According to HSE06@PBE, ordered Hf0.5Zr0.5Se2 (Pc) (+1% equibiaxial strain in (010)) has a theoretical electronic band gap of 1.69 eV.

At the HSE06@PBE level, Na2Be2O3 (P2_1/c) ([001]–[010] shear strain: +2.25%) shows a theoretical electronic band gap of 6.18 eV.

At the HSE06@PBE level, ordered GaSe0.625S0.375 (Cm) (-3.6% (100) biaxial strain, out-of-plane dimension fixed) shows a theoretical electronic band gap of 2.21 eV.

At the revTPSS level, TaNbVN3 (P-6) (-1.5% equibiaxial strain in (0001)) shows a theoretical electronic band gap of 0.00 eV.

At the PBE0@PBE level, Cs2SiF6 (Fm-3m) (same cell size and shape as Cs2GeF6) shows a theoretical electronic band gap of 10.04 eV.

At the r²SCAN level, HfGeTi2O8 (P2) (+2.4% biaxial strain in the (001) plane, other dimensions held) shows a theoretical electronic band gap of 3.04 eV.

According to HSE06, TlRbSn2I6 (P4/mmm) has a theoretical electronic band gap of 0.95 eV.

At the GW (G₀W₀@PBE) level, ordered Mg0.5Zn0.5O (P3m1) shows a theoretical electronic band gap of 3.42 eV. Experiment gives Mg0.5Zn0.5O (alloy) a band gap of 4.5 eV (film, metastable solid solution).

At the HSE06@PBE level, ordered GaTe0.5Se0.5 (P3m1) (under uniaxial strain of +1.6% in the [11-20] direction, other dimensions fixed) shows a theoretical electronic band gap of 0.30 eV. Experiment gives GaTe0.5Se0.5 (alloy, monoclinic, C2/m) a band gap of 1.8 eV (nanostructure, photoluminescence).

According to PBEsol, SnGeTe2 (R-3m) (remark: doubtful: the gap is so narrow that the bands may be crossed or inverted) has a theoretical electronic band gap of 0.10 eV.

According to revPBE, GaAlNSb (P3m1) has a theoretical electronic band gap of 0.00 eV.

According to PBE, Ba2PSbS6 (Fm-3m) has a theoretical electronic band gap of 0.00 eV.

At the HSE06 level, GeSi5 (P3m1) shows a theoretical electronic band gap of 1.16 eV.

According to PW91, YFe2Si2 (I4/mmm) (+1% biaxial strain in the (001) plane) has a theoretical electronic band gap of 0.00 eV.

At the revTPSS level, LuSc2AlN4 (I-4m2) shows a theoretical electronic band gap of 0.25 eV.

At the PBE level, TiSi2O6 (C222) (+1% equibiaxial strain in (001)) shows a theoretical electronic band gap of 4.08 eV.

According to PBEsol, ordered GaHf0.5Zr0.5P2F (Imm2) (under an applied pressure of 4 GPa) has a theoretical electronic band gap of 0.00 eV.

According to HSE06@PBE, ordered LiTa0.5Nb0.5O3 (R3) has a theoretical electronic band gap of 5.44 eV.

According to PBE0@PBE, ordered Si0.5Ge0.5 (P-3m1) has a theoretical electronic band gap of 1.32 eV. Experiment gives Si0.5Ge0.5 (alloy, amorphous) an optical gap of 1.43 eV (film, hydrogenated a-Si,Ge:H, about 50 at.% Ge, magnetron sputtered, Tauc plot).

At the LDA level, ordered Zr0.25Hf0.75Si (Pm) (same cell size and shape as ZrTi3Si4) shows a theoretical electronic band gap of 0.00 eV.

At the WC level, Rb3Bi (Fm-3m) (at 2 GPa) shows a theoretical electronic band gap of 0.40 eV.

At the PBEsol+U level, AuI (P6_3mc) shows a theoretical electronic band gap of 0.00 eV.

According to PBEsol, ordered Sr0.5Ca0.5TiO3 (P4mm) (same cell size and shape as SrPbTi2O6) has a theoretical electronic band gap of 1.76 eV.

According to HSE06, Sb2SSe2 (P3m1) (at 3 GPa) has a theoretical electronic band gap of 0.41 eV. In the lab, Sb2SSe2 (alloy, Pnma) shows a band gap of 1.25 eV (nanostructure, optical absorption).

At the revPBE level, rhombohedral BaTiO3 (R3m) (under uniaxial strain of +3% in the [0001] direction, other dimensions fixed) shows a theoretical electronic band gap of 2.51 eV. Measurements on BaTiO3 (P4mm) find a band gap of 3.3 eV (n-type).

According to HSE06@PBE, LiC (Immm) (+2.4% equibiaxial strain in (001)) has a theoretical electronic band gap of 4.65 eV.

According to HSE06@PBE, ordered WSe1.5Te0.5 (P-3m1) has a theoretical electronic band gap of 1.08 eV.

According to HSE06@PBE, rutile SnO2 (P4_2/mnm) (under uniaxial strain of +2% in the [001] direction, other dimensions fixed) has a theoretical electronic band gap of 2.43 eV. Experiment gives unstrained SnO2 (rutile, P42/mnm) a band gap of 3.7 eV (0 K).

According to HSE06@PBE, Sb2S2Te (I4_1md) has a theoretical electronic band gap of 1.93 eV.

At the HSE06@PBE level, InGaAl4N6 (Cm) (-3% (010) biaxial strain, out-of-plane dimension fixed) shows a theoretical electronic band gap of 3.87 eV.

According to GW (G₀W₀@LDA), ordered AlP0.5As0.5 (P3m1) has a theoretical electronic band gap of 2.23 eV.

According to HSEsol, HfZr3S8 (I-42m) has a theoretical electronic band gap of 1.69 eV.